First-principles data

At the DFT (PBEsol) level, calcite-type VBO3 (R-3c) shows a density of states within about 0.2 eV of the Fermi level of 0.420 states/eV per atom, a spin polarisation near the Fermi level of 100 % and a largest spin moment on one atom of 1.850 μB. At the DFT (PBEsol) level, orthorhombic perovskite BaTiO3 (+1.2% biaxial strain in the (001) plane) shows a lattice constant a of 4.009 Å, a lattice constant b of 5.752 Å, a lattice constant c of 5.674 Å, a density of 5.919 g/cm³, a mean distance to the nearest neighbour of 2.071 Å and a shortest distance from O to its first shell of neighbours of 1.863 Å. Experimentally, BaTiO3 (Amm2) has a = 3.99, b = 5.669, c = 5.682 Å (diffraction, on the paper's own axes). Experimentally, unstrained BaTiO3 (tetragonal, P4mm) has a density of 5.9988 g/cm³ (single crystal, 298 K). According to DFT (PBE), Pb2GeS3 (P-3m1, trigonal) (+1.2% biaxial strain in the (0001) plane) has a calculated band gap of 0.20 eV. According to DFT (PBEsol), VNb2TaSe8 (Cmmm, orthorhombic) has a density of states within about 0.4 eV of the Fermi level of 0.639 states/eV per atom, a spin polarisation near the Fermi level of 14.10 % and a largest spin moment on one atom of 1.247 μB.